formula; space group; experiment; method; remark; result
Li2CuN; P63/mmc; -; r2SCAN+rVV10; -; V/N 10.6 Å³ per atom
LiCeMgHg; F-43m; -; r2SCAN meta-GGA; -; enthalpy of formation -0.19 eV per atom
PrAg4Zn; R3m; -; r2SCAN meta-GGA; -; "density 9.05 g cm⁻³; energy above the convex hull of competing phases -9 meV/atom; Fermi-level density of states 0.39 per eV per atom"
Sr4NiCo2O9; C2/m; -; r2SCAN meta-GGA; -; net spin moment 0.02 μB per atom
PdCrO4; Cmcm; -; r2SCAN+rVV10; -; enthalpy of formation -1.28 eV per atom
Mg8O7(OH)2; P-1; -; r2SCAN+rVV10; -; theoretical VBM–CBM gap 5.17 eV
cubic RbSnI3; -; -; r2SCAN meta-GGA; -; theoretical minimum vertical gap between the valence and conduction bands 0.41 eV
CrZnSbTe; P63mc; -; r2SCAN meta-GGA; -; enthalpy of formation -0.23 eV per atom
Na3La5Sb6; R3; -; r2SCAN with spin-orbit coupling; -; r²SCAN band gap including spin–orbit coupling 0.51 eV
Cs2CuF4; Cmce; -; r2SCAN meta-GGA; -; theoretical VBM–CBM gap 2.07 eV
BeTe2; P-421m; -; rev-vdW-DF2; -; "theoretical minimum vertical gap of the isolated monolayer minus its band gap 0.12 eV; monolayer ionization potential 5.78 eV; vacuum level offset ΔE_vac between the two sides of an isolated layer 0.00 eV; theoretical band gap increase from bulk to freestanding monolayer 0.83 eV; total magnetic moment per area of an isolated single layer 0 μB per nm²"
NeSrTa2O6; P4/mmm; -; HSE06 hybrid DFT; -; theoretical VBM–CBM gap 3.51 eV
YAlSi; Cmcm; -; r2SCAN meta-GGA; -; "density 4.07 g cm⁻³; crystal binding energy relative to isolated atoms 4.79 eV per atom; Fermi-level density of states 0.278 per eV per atom"
LaAgCdSb2; P3m1; -; r2SCAN+rVV10; -; V/N 28.2 Å³ per atom
Cs4P2O7; Amm2; -; r2SCAN meta-GGA; -; "density 4.06 g cm⁻³; energy above the convex hull of competing phases 42 meV/atom; crystal binding energy relative to isolated atoms 4.62 eV per atom"
Li4TaO4F; C2/m; -; HSE06 hybrid DFT; -; theoretical minimum vertical gap between the valence and conduction bands 4.23 eV
Nb2GaC MAX phase; P63/mmc; -; r2SCAN meta-GGA; -; V/N 14.4 Å³ per atom
NdFe4Sb12; Im-3; -; r2SCAN meta-GGA; 4f moments left out; net spin moment 0.00 μB per atom
Na3LiBe2F8; P-3m1; -; GW (G0W0 from r2SCAN); -; theoretical VBM–CBM gap 12.61 eV
Li2SrZnN2; R-3m; -; r2SCAN meta-GGA; -; "density 3.87 g cm⁻³; crystal binding energy relative to isolated atoms 3.18 eV per atom"
LiMnVO5; R32; -; r2SCAN+U; -; enthalpy of formation -2.16 eV per atom
CsSr2Sb; Fm-3m; -; r2SCAN+rVV10; -; enthalpy of formation -0.33 eV per atom
Sr3FeSbO7; I4mm; -; r2SCAN+U; -; "density 5.58 g cm⁻³; energy above the convex hull of competing phases 36 meV/atom"
Sr2CoH5; I4mm; -; r2SCAN meta-GGA; -; enthalpy of formation -0.53 eV per atom
K3(CO3)F; R-3c; volume = 16.27 Å³/atom (diffraction); r2SCAN meta-GGA; -; V/N 16.0 Å³ per atom
MnCo2B; Pna21; -; r2SCAN meta-GGA; -; "density 7.73 g cm⁻³; crystal binding energy relative to isolated atoms 4.87 eV per atom; Fermi-level density of states 0.394 per eV per atom"
Si2O3I2; P321; -; DFT (PBE); -; net spin moment 0.00 μB per atom
CaPtAu2Si; P4/nmm; -; r2SCAN meta-GGA; -; theoretical VBM–CBM gap 0.00 eV
orthorhombic perovskite CdHfO3; -; -; HSE06 hybrid DFT; -; theoretical minimum vertical gap between the valence and conduction bands 4.06 eV
Co2AsO3Cl; Ama2; -; r2SCAN+U; -; net spin moment 0.00 μB per atom
In2ZrCl6; Fm-3m; -; DFT (PBE); -; net spin moment 0.00 μB per atom
GaTa4Te4Se4; F-43m; -; DFT (PBE); -; "density 8.05 g cm⁻³; energy above the convex hull of competing phases -15 meV/atom; crystal binding energy relative to isolated atoms 4.84 eV per atom; Fermi-level density of states 0.87 per eV per atom"